compound  symmetry  system  functional  result  lab value
KYTe4  P4/nbm  -  HSE06 hybrid DFT  calculated band-gap energy 0.66 eV  -
Cu$_3$In$_2$GaO$_6$  C2/m  -  r2SCAN+U  mass density 6.38 g/cm3; ΔE vs. competing phases 22 meV atom⁻¹  -
ScBO$_3$  R32  -  r2SCAN meta-GGA  B$_0$ 175 GPa  ScBO3 (R-3c): bulk modulus 166 GPa (synchrotron powder XRD in a diamond anvil cell at room temperature)
Li$_5$Ta$_3$O$_{10}$  P$\bar{1}$  -  HSE06 hybrid DFT  calculated E$_g$^dir 5.50 eV; calculated band-gap energy (incl. SOC) 5.49 eV  -
BaCu$_2$O$_4$  Fmmm  temperature: 300  Boltzmann equation in PET-MAD, on a structure that the potential relaxed and DFT didn't  direction-averaged lattice thermal conductivity at 300 K from the phonon BTE with a machine-learning interatomic potential 11.20 W/(m K); largest principal value of the lattice thermal conductivity tensor at 300 K (machine learning interatomic potential, phonon BTE) 25.03 W/(m K); LTC in the most thermally resistive direction at 300 K from the phonon Boltzmann equation with MLIP force constants 3.82 W/(m K); lattice thermal conductivity anisotropy ratio κ$_{max}$/κ$_{min}$ at 300 K (BTE, machine-learned potential) 6.55; average isotopically pure lattice thermal conductivity at 300 K (BTE, machine-learning potential) 11.35 W/(m K); mode-averaged relative phonon linewidth ⟨Γ/ω⟩ (MLFF + BTE, 300 K) 1.67 %  -
ordered Hg$_{0.75}$Zn$_{0.25}$S  Pmn2$_1$  -  r2SCAN+rVV10  mass density 6.93 g/cm3; ΔE vs. competing phases 37 meV atom⁻¹; atomisation energy per atom 2.41 eV/atom  -
Ta3Bi  Pm-3n  -  r2SCAN, with independent particles  imaginary refractive index k of the film at 193 nm 2.29; thin-film refractive index (n) at λ = 193 nm 1.84; thickness needed to block 193 nm light to OD 3 46 nm  -
ZnBeSi$_2$N$_4$  I$\bar{4}$  -  r2SCAN meta-GGA  volume 9.3 Å³ per atom  -
Li$_2$TiO$_3$  C2/c  -  r2SCAN+U, harmonic  lowest ω$_{opt}$(Γ) (r2SCAN+U, < 0 if imaginary) 102 cm⁻¹; r2SCAN+U maximum zone-center phonon frequency without the nonanalytic correction 722 cm⁻¹; wavenumber of the softest cell-doubling mode from r²SCAN+U (negative when imaginary) 66 cm⁻¹; r2SCAN+U most negative phonon frequency (0 if no imaginary modes) 0 cm⁻¹; phonon ω$_{max}$ (r2SCAN+U) 807 cm⁻¹; average vibrational frequency from r2SCAN with a Hubbard U correction 394 cm⁻¹  -
KNaGdScS4  P21/m  -  HSE06 hybrid DFT  calculated band-gap energy 2.79 eV  -
Y$_2$ZrN$_3$  P$\bar{3}$m1  -  r2SCAN, from the optical spectrum  Drude plasma frequency 4.70 eV  -
Ta3W2MoN4  Amm2  -  r2SCAN, intrinsic part, bands filled at 300 K  spin Hall conductivity (r2SCAN) -396 ħ/e S/cm; SHC for spin along the spin-current direction (r2SCAN) 446 ħ/e S/cm  -